Computed values

Within GGA-PBE, orthorhombic tridymite (SiO₂) (No. 20) is found to have a volume of 15.7 Å³/atom. In the lab, it shows a volume of 15.08 Å³/atom (diffraction).

Within optB88-vdW, the (010) surface of TiPdSi₂ (No. 26) (14.3 Å thick film) is found to have a work function of 4.68 eV.

Sb replacing Si (site 1 of 2) in TaTi₃Si₄ (No. 47) (substituted fraction x = 1/16) was studied in GGA-PBEsol, where its density of states within about 0.4 eV of the Fermi level equals 0.596 states/eV per atom.

Within rev-vdW-DF2, the (110) surface of AgTaS3 (Cmcm) (6.6 Å film) is found to have a theoretical smallest direct gap of 0.536 eV.

Within GGA-PBEsol, the (110) surface of beta-Zn₂V₂O₇ (No. 12) (10.1 Å thick film) is found to have a surface energy of 0.44 J/m2.

Within HSE, a free-standing 2D crystal of SnO (No. 31) (thickness of 2 layers) is found to have an electron affinity of 2.86 eV. Experimentally, SnO (P4/nmm) has an electron affinity of 3.8 eV (printed film about 4 nm thick, UPS).

The (001) surface of RuFe₂ (No. 69) (6.2 Å thick film) was studied in SevenNet-0 (machine-learned potential), where its surface energy equals 2.22 J/m2.

Within SCAN, Hf₂SnGeO₈ (No. 6) (remark: doubtful: it includes the strain energy of another functional's geometry) is found to have an energy of mixing from HfSnO4 and HfGeO4 in the P21/m structure of 44.13 meV/atom.

Within RPBE, the (100) surface of MnP (No. 62) (5.1 Å thick film) is found to have a net moment of 1.11 μB/atom.

Within r²SCAN, the (110) surface of TiTaSi₄ (No. 22) (6.2 Å thick film) is found to have a work function of 4.22 eV.

Br replacing Se (next to 3 Zr) in HfZrSe₄ (No. 164) (biaxial ε_∥ = +1.5% on (0001), 6.25% Br) was studied in rev-vdW-DF2, where its lattice constant a equals 3.784 Å, its lattice constant c equals 12.31 Å, its mean distance from the doped site to its 3 nearest neighbours equals 2.822 Å and its change in volume per atom equals 0.461 %.

A neutral As interstitial in Al3Ga3As4Bi2 (Cm) (48-atom cell) was studied in r²SCAN, where its largest shift of a host atom equals 2.059 Å.

Within GGA-PBEsol, the (001) surface of MoFe₂B₄ (No. 71) (12.5 Å thick film) is found to have a net moment of 0.32 μB/atom.

Within GGA-PBE, the (0001) surface of hcp Al (No. 194) (4.7 Å thick film) is found to have a surface energy of 0.76 J/m2. In experiments on Al (Fm-3m), the mean surface energy is 1.08 J/m² (solid at melting point).

A sheet of PbI2 (Cmce) (1 layer) was studied in rSCAN, where its hole mass (harmonic mean over directions) equals 1.153 m_e.

Within LDA, Cs on a lattice site in Ac (No. 225) (dopant: Cs, 12.5%) is found to have a density of states within about 0.4 eV of the Fermi level of 1.483 states/eV per atom.

Within GGA-PBE, a free-standing 2D crystal of BiSbSTe₂ (remark: doubtful) is found to have an ionization energy of 4.01 eV.

The (100) surface of InGaS2 (Pmn21) (3.8 Å film) was studied in GGA-PBEsol, where its theoretical band gap equals 1.22 eV.

Within GGA-PBE, the (110) surface of L10 NiZn (No. 123) (7.7 Å thick film) is found to have a mean distance to the nearest neighbour of 2.489 Å, a distance between the film's outermost nuclei of 5.956 Å and a shortest distance between two atoms of 2.448 Å.

MoAl₅ (No. 182) was studied in PET-OMat-S (machine-learned potential), where its energy of formation equals -0.24 eV/atom.

Within GGA-PBEsol, the (010) surface of K₃Na₂Cl₅ (No. 71) (6.1 Å thick film) is found to have an ionization energy of 6.34 eV.

Within vdW-DF-cx, the (11-20) surface of AlB2-type MgB2 (P6/mmm) (7.6 Å film) (remark: doubtful: it includes the strain energy of another functional's geometry) is found to have a surface energy of 3.00 J/m2.

Within PET-OMat-S (machine-learned potential), IrCo₄ (No. 12) is found to have a lowest optical phonon at the zone centre (negative if imaginary) of 126.0 cm⁻¹.

CoAl (P213) was studied in r²SCAN, where its density of states within about 0.4 eV of the Fermi level equals 0.730 states/eV per atom.

Within PET-OMAD-S (machine-learned potential), the (110) surface of gamma-CuI (No. 216) (18.9 Å thick film) is found to have a surface energy of 0.16 J/m2.

tetragonal Sr₂NiWO₆ was studied in CHGNet 0.3.0+D3(BJ) (machine-learned potential) (remark: not the ground state), where its volume equals 12.5 Å³/atom. In the lab, Sr2NiWO6 (I4/m) shows a volume of 12.22 Å³/atom (diffraction).

Within HSE06@PBE, a free-standing 2D crystal of SnGeBi₄Te₈ (No. 8) (1 monolayer) is found to have a theoretical smallest direct gap of 0.783 eV.

Within LDA, Sb replacing Se in Cd₂SeTe (No. 160) (substituted fraction x = 1/7) (remark: doubtful: the moment doesn't fit the electron count, so bands are partly filled on this k-mesh) is found to have a net spin moment of the cell of 0.778 μB and a largest spin moment on one atom of 0.136 μB.

Within r²SCAN, K₂WCl₆ (No. 225) is found to have an energy of formation of -1.53 eV/atom. Experiment gives K2WCl6 (Fm-3m) a formation enthalpy of -1380 kJ/mol (single crystal, 298 K).

LiSbTe₂ (No. 166) (at a (0001) biaxial strain of -1%, indices referred to the ordered structure's axes) was studied in GGA-PBE, where its lattice constant a equals 4.298 Å and its lattice constant c equals 21.31 Å.

Within r²SCAN, the (112̄0) surface of Al₂PAs (No. 160) (3.9 Å thick film) is found to have an electron affinity of 3.68 eV.

The (110) surface of SnHfO4 (I41md) (9.7 Å film) was studied in LDA, where its electron affinity equals 5.79 eV.